In the lab, bulk CaCd2P2 (P-3m1) shows a band gap of 1.58 eV (powder, photoluminescence). According to HSE06 hybrid DFT, the CaCd₂P₂ (112̄0) surface (space group P3̄m1) (8.5 Å thick) has a computed bandgap energy of 1.38 eV.
Experiment gives CsCdBr3 (P63/mmc) an optical gap of 4.1 eV (experimental value quoted from earlier work). At the r2SCAN meta-GGA level, CsCdBr3 (space group P63/mmc) shows a computed bandgap energy of 3.44 eV.
At the HSE06 hybrid DFT level, LiSbTe₂ (space group R3̄m) shows a computed bandgap energy of 1.01 eV.
Experimentally, Sb2S3 (stibnite, Pnma) has a band gap of 1.72 eV. According to PBE+D3(BJ), Sb₂S₃ (space group C2/m) has a computed bandgap energy of 0.77 eV.
At the GGA-PBEsol level, the (11-20) surface of CaCdGeP2 (space group P63mc) (4.0 Å film) shows a computed bandgap energy of 0.55 eV.
According to GW (G0W0 from PBE), Na₄H₃F (space group Pm3̄m) has a computed bandgap energy of 6.56 eV.
At the HSE06@PBE level, the BiSeCl (001) surface (space group Pnma) (15.0 Å thick) shows a computed bandgap energy of 2.37 eV.
Measurements on bulk AgCl (Fm-3m) find a band gap of 3.2 eV (indirect). According to HSE06@PBE, the (001) surface plane of chlorargyrite (AgCl) (13.6 Å thick) has a computed bandgap energy of 2.45 eV.
At the PBE+D3(BJ) level, Ge₃C₂ (space group Cm) shows a computed bandgap energy of 0.00 eV.
Experimentally, bulk TiSi (Pnma) has a band gap of 0 eV (metallic, no gap). At the WC level, the (001) surface of FeB-type TiSi (space group Pnma) (9.9 Å film) shows a computed bandgap energy of 0.00 eV.
According to HSE06@PBE, SnSiO₄ (space group I4₁/amd) has a computed bandgap energy of 4.14 eV.
At the GGA-PBE level, a free-standing 2D crystal of Si₂AsP shows a computed bandgap energy of 1.77 eV.
At the GGA-PBEsol level, WAl₁₂ (space group Im3̄) shows a computed bandgap energy of 0.00 eV.
At the GGA-PBEsol level, V₂MoRu (space group Fm3̄m) shows a computed bandgap energy of 0.00 eV.
At the GGA-PBE level, RuVO3 (space group R3c) shows a computed bandgap energy of 0.00 eV.
At the AM05 level, ZrTiNbN₃ (space group Imm2) shows a computed bandgap energy of 0.00 eV.